Ba2VO4 (space group I4/mmm, no. 139) / hybrid DFT (HSE06) / net magnetic moment 0.14 μB per atom
Hf2Co2Au (space group P4/mbm, no. 127), (1 0 0)-oriented surface, 3.5 Å film / hybrid DFT (HSE06) / net magnetic moment 0.20 μB per atom
BaMnFeP2 (space group I-4m2), (100) surface, 7.6 Å film / hybrid DFT (HSE06) / net magnetic moment 1.40 μB per atom
ScMnPt2 (space group I4/mmm), (100) surface, 8.2 Å film / DFT (r2SCAN) / net magnetic moment 1.14 μB per atom
NiAu2 (space group C2/m), (001) surface, 20.1 Å film / DFT (r2SCAN) / net magnetic moment 0.20 μB per atom
Pd2Ni (space group I4/mmm, no. 139), (1 0 0)-oriented surface, 5.4 Å film / HSEsol / net magnetic moment 0.56 μB per atom
Co2Pt (space group Pnma, no. 62), (1 0 0)-oriented surface, 10.3 Å film / DFT (r2SCAN) / net magnetic moment 1.45 μB per atom
Fe3Ge (space group Pm-3m, no. 221), (3 1 1)-oriented surface, 6.5 Å film / EV93 / net magnetic moment 1.76 μB per atom
IrCo2Ni (space group P-6m2, no. 187), (11-20)-oriented surface, 7.8 Å film / DFT-PBEsol / net magnetic moment 1.17 μB per atom
Rb4IrO4 (space group C2/m, no. 12), (0 1 0)-oriented surface, 9.7 Å film / HSE03 / net magnetic moment 0.33 μB per atom
FePt2Ni6 (space group C2/m), (001) surface, 21.6 Å film / AM05 / net magnetic moment 0.81 μB per atom
LaVOSe2 (space group C2/m, no. 12) / DFT (r2SCAN) / net magnetic moment 0.40 μB per atom
Ti2CoCu (space group P4mm, no. 99), (1 1 0)-oriented surface, 6.4 Å film / DFT-PBEsol / net magnetic moment 0.00 μB per atom
Fe3Al2Si (space group P6_3/mmc, no. 194), (10-10)-oriented surface, 4.1 Å film / HISS / net magnetic moment 1.33 μB per atom
Fe2Co3Ni2 (space group R3m, no. 160), (11-20)-oriented surface, 3.7 Å film / optPBE-vdW / net magnetic moment 1.76 μB per atom
CsVMo2O8, (10-10)-oriented slab, about 15 Å thick, with W for the outermost Mo / DFT (r2SCAN) / net magnetic moment 0.17 μB per atom
GdAu2Si2 (space group I4/mmm) / BEEF-vdW / net magnetic moment 1.38 μB per atom
HfTiMnRu (space group F-43m, no. 216) / DFT-PBEsol / net magnetic moment 0.07 μB per atom
MnPdTe4, (010) film, about 8 Å thick ({11-20} on the underlying hexagonal axes) / DFT (r2SCAN) / net magnetic moment 0.57 μB per atom
LaRhPdP2, (100)-oriented slab, about 8 Å thick (on the ordered crystal's own axes), with Nd for the outermost La / DFT-PBEsol / net magnetic moment 0.34 μB per atom
NiWO4 (space group P2/c), (010) surface, 11.2 Å film / hybrid DFT (HSE06) (remark: not the ground state) / net magnetic moment 0.33 μB per atom
Fe2Al (space group I41/amd), (110) surface, 6.3 Å film / DFT (r2SCAN) / net magnetic moment 1.73 μB per atom
CoNi, (001)-oriented slab, about 8 Å thick ({10-11} on the underlying hexagonal axes) / vdW-DF / net magnetic moment 1.18 μB per atom
Cs2Fe2I5Br (space group Cm, no. 8) / hybrid DFT (HSE06) / net magnetic moment 0.80 μB per atom
Fe2CoPdNi2 (space group C2/m, no. 12), (1 0 0)-oriented surface, 11.3 Å film / DFT (r2SCAN) / net magnetic moment 1.63 μB per atom
CaCoTeO5 (space group C2/c, no. 15) / DFT (r2SCAN) / net magnetic moment 0.38 μB per atom
Co5PdNi6 (space group Cmmm, no. 65), (0 1 0)-oriented surface, 10.4 Å film / DFT-PBEsol / net magnetic moment 1.13 μB per atom
BaAu2VSe4 (space group I222), (001) surface, 8.3 Å film / hybrid DFT (HSE06) / net magnetic moment 0.12 μB per atom
PdNi3 (space group R-3m, no. 166) / SOGGA / net magnetic moment 0.55 μB per atom [measured: Ni0.75Pd0.25 (alloy, Fm-3m): saturation moment per atom 0.59 μB]
RuNi (space group P3m1, no. 156), (11-20)-oriented surface, 3.9 Å film / DFT (r2SCAN) / net magnetic moment 0.73 μB per atom
GdAlO3 perovskite, (1 0 0)-oriented surface, 8.0 Å film / DFT (r2SCAN) / net magnetic moment 1.40 μB per atom
Pd5Ni (space group P4/mmm, no. 123), (1 0 1)-oriented surface, 7.9 Å film / hybrid DFT (HSE06) / net magnetic moment 0.55 μB per atom